Computed values

## Zn3CdO4 (space group P-43m, cubic)
r²SCAN results
atomic volume: 12.8 Å3/atom

## Sr3CaPd4In2 (space group P1, triclinic)
DFT-LDA results
atomic volume: 23.3 Å3/atom

## Si4Ge3C (space group P-43m, cubic)
GGA-PBE results
atomic volume: 18.6 Å3/atom

## tin difluoride (space group Fm-3m, cubic)
MS2 results
atomic volume: 16.1 Å3/atom
experiment: SnF2 (P212121): volume = 18.11 Å³/atom (diffraction)